r2SCAN predicts that orthorhombic Mn₂BiYO₆ [Pmc2₁] has a volume per atom of 12 A^3/atom.

PBE predicts that LaOs3B2 [P6/mmm] has a volume per atom of 14 A^3/atom.

r2SCAN predicts that cubic Ni₆MnGe [Fm3̄m] has a volume per atom of 11 A^3/atom.

r2SCAN+rVV10 gives monoclinic TlAs [C2/m] a volume per atom of 27 A^3/atom.

r2SCAN+U gives tetragonal VCoAs₂O₆ [P4₁22] a volume per atom of 17 A^3/atom.

HSE06 gives trigonal Zr₂InAgS₆ [P3̄1m] a volume per atom of 23 A^3/atom.

PBE predicts that rhombohedral Mn₂O₃ [R3̄] has a volume per atom of 10 A^3/atom. Experiment gives Mn2O3 (Ia-3) a volume of 10.45 Å³/atom (diffraction).

r2SCAN predicts that hexagonal Ni₄MnLa [P6̄m2] has a volume per atom of 15 A^3/atom.

PBE predicts that Mn2Au5 [C2/m] has a volume per atom of 17 A^3/atom. Measurements on it find a volume of 16.67 Å³/atom (diffraction).

PBE gives cubic VO [Pm3̄m] (no spin) a volume per atom of 10 A^3/atom. Experimentally, VO (Fm-3m) has a volume of 8.57 Å³/atom (diffraction).

r2SCAN gives MnFeB [C2/m] a volume per atom of 9 A^3/atom.

PBE predicts that CsNa2Lu3F12 [P3] has a volume per atom of 13 A^3/atom.

r2SCAN predicts that Pd3Bi [P4/mmm] has a volume per atom of 17 A^3/atom.

r2SCAN+U predicts that orthorhombic VSbO₄ [Cmcm] has a volume per atom of 15 A^3/atom.

r2SCAN gives Y4Fe3IrSi4 [P-4m2] a volume per atom of 18 A^3/atom.

r2SCAN gives Co2H3 [C2/m] a volume per atom of 6 A^3/atom.

r2SCAN+rVV10 gives cubic KCs₂As [F4̄3m] a volume per atom of 38 A^3/atom.

r2SCAN+U predicts that monoclinic Mn₂Li₂O₅ [C2] has a volume per atom of 9 A^3/atom.

PBE gives hexagonal AlCuCe [P6̄2m] a volume per atom of 20 A^3/atom.

r2SCAN gives tetragonal PtEu₂BaO₅ [P4/mbm] a volume per atom of 15 A^3/atom. When PtEu2BaO5 (P-4b2) is measured, the volume is 14.51 Å³/atom (diffraction).

r2SCAN+rVV10 predicts that monoclinic SrMgBF₇ [P2₁/m] has a volume per atom of 12 A^3/atom.

r2SCAN+rVV10 predicts that monoclinic AuKI₃ [P2₁/c] (no spin) has a volume per atom of 38 A^3/atom. In experiments on AuKI3 (P21/c), the volume is 39.01 Å³/atom (diffraction).

r2SCAN+rVV10 predicts that NaSrBiO3 [Cc] has a volume per atom of 16 A^3/atom.

r2SCAN gives Rb2W3Mo3S6 [P-6] a volume per atom of 23 A^3/atom.